rSCAN predicts that a (110) slab of CsCl-type LiAg (Pm-3m) (d_slab = 9.0 Å) has a calculated band gap of 0.00 eV.
revPBE+D3 gives Bi2Te2Se (R-3m) (remark: doubtful: the gap is so narrow that the bands may be crossed or inverted) a calculated band gap of 0.09 eV. Experimentally, it has a band gap of 0.26 eV (tetradymite, rhombohedral, powder, 300 K, diffuse reflectance FT-IR).
PBEsol predicts that PdNi5 (P2/m) has a calculated band gap of 0.00 eV.
PBEsol predicts that Rb4GeS4 (P-43m) has a calculated band gap of 2.22 eV.
LDA gives a two-dimensional crystal of HfSnS2Se2 (P2/m) (thickness of 3 layers) a calculated band gap of 0.00 eV.
HSE06@PBE gives a (110) slab of MgTa2O6 (Pmn21) (d_slab = 8.9 Å) a calculated band gap of 4.94 eV. In the lab, MgTa2O6 (P42/mnm) shows an optical gap of 4.28 eV (at an unstated temperature, from the absorption edge in transmission, on a single crystal).
PBE predicts that a (11-20) slab of Al2AsSb (R3m) (d_slab = 10.6 Å) has a calculated band gap of 0.55 eV.
PBE gives w-AlN a calculated band gap of 4.00 eV. In experiments on it, the band gap is 6.28 eV (wurtzite, 300 K).